Calculated properties

DFT-PBEsol run on CaBi2SnO6 in R3, +0.5% [11-20] uniaxial strain finished: volume = 14.7 Å3/atom
vdW-DF3-opt2 run on Sn2PtSSe5 in P3m1, at 4 GPa finished: volume = 21.7 Å3/atom
HSE12 run on Ti2V3Mn in R-3m finished: volume = 13.9 Å3/atom
PET-OMat-S (machine-learned potential) run on NaAu2Cl3 in I4/mmm (remark: doubtful: it relaxed to a cell whose proportions differ from the given one's by over 8%) finished: volume = 29.1 Å3/atom
DFT-HSE06 run on SrRhIrGe2 in I-4m2 finished: volume = 18.9 Å3/atom
DFT (LDA) run on Pb5SeTe4 in C2/m, +3% biaxial strain parallel to (010) finished: volume = 33.0 Å3/atom
r2SCAN+rVV10 run on B2 AuMg finished: volume = 17.3 Å3/atom; vs expt.: volume 17.48 Å³/atom (diffraction)
DFT-PBEsol run on WPtNi2 in I-4m2 finished: volume = 12.7 Å3/atom
AM05 run on CuAlS2 in P-4m2, at 6 GPa finished: volume = 17.3 Å3/atom; vs expt.: CuAlS2 (I-42d) at ambient pressure: volume 18.57 Å³/atom (diffraction)
WC run on Ag5BiF8 in C2/m finished: volume = 15.8 Å3/atom
PET-OMat-S (machine-learned potential) run on Pb2FeNbO6 in P4/mmm finished: volume = 13.3 Å3/atom
GFN1-xTB (tight binding) run on SnSi3 in R3m, -0.8% biaxial strain parallel to (0001) finished: volume = 23.9 Å3/atom
PET-OMat-S (machine-learned potential) run on Zn2CdSe3 in I212121 finished: volume = 22.9 Å3/atom
DFT (LDA) run on Sc2AlGaN4 in C2/m, +1.2% biaxial strain in the (001) plane finished: volume = 9.9 Å3/atom
SevenNet-l3i5 (machine-learned potential) run on MgGaP in P4/nmm finished: volume = 19.3 Å3/atom
CHGNet 0.3.0+D3(BJ) (machine-learned potential) run on CuSeO3 in P-1, at 2 GPa (remark: not the ground state) finished: volume = 12.5 Å3/atom; vs expt.: CuSeO3 (P21/c) at ambient pressure: volume 13.36 Å³/atom (diffraction)
PET-OMAD-S (machine-learned potential) run on GaAl3N3As in P3m1 finished: volume = 13.1 Å3/atom
DFT-PBEsol run on AlIn2B2As5 in Cm finished: volume = 20.4 Å3/atom
SevenNet-0 (machine-learned potential) run on ZrAs in P63mc (remark: doubtful: it relaxed to a cell whose proportions differ from the given one's by over 8%) finished: volume = 26.0 Å3/atom; vs expt.: ZrAs (P63/mmc): volume 20.16 Å³/atom (diffraction)
rev-vdW-DF2 run on WRuIr2 in Amm2 finished: volume = 14.4 Å3/atom
r2SCAN+SOC run on MoPd3 in P63/mmc finished: volume = 14.9 Å3/atom
DFT-r2SCAN run on CdCuTeF in P4/nmm finished: volume = 18.2 Å3/atom
DFT-r2SCAN run on ZrPdSi2 in R-3m finished: volume = 16.2 Å3/atom
PET-MAD-S 1.6 (machine-learned potential) run on BaMgSbH in P3m1 finished: volume = 25.8 Å3/atom
TM run on TiAuIn in P63/mmc finished: volume = 18.2 Å3/atom
DFT-PBEsol run on Ba2MgRh in R3m finished: volume = 37.7 Å3/atom
DFT (LDA) run on chalcopyrite MgSiN2, external pressure of 10 GPa finished: volume = 9.9 Å3/atom
DFT-r2SCAN run on FrLuTe2 in P63/mmc finished: volume = 39.2 Å3/atom
r2SCAN+D3(BJ) run on VP2 in C2/m, +1.6% [001] uniaxial strain finished: volume = 13.5 Å3/atom
r2SCANh+SOC run on Y2HfTiN2O4 in C2 finished: volume = 12.2 Å3/atom
HSE12s run on YAgS2 in P-421m finished: volume = 21.9 Å3/atom
TM run on Mg3CdTe4 in P-43m finished: volume = 33.4 Å3/atom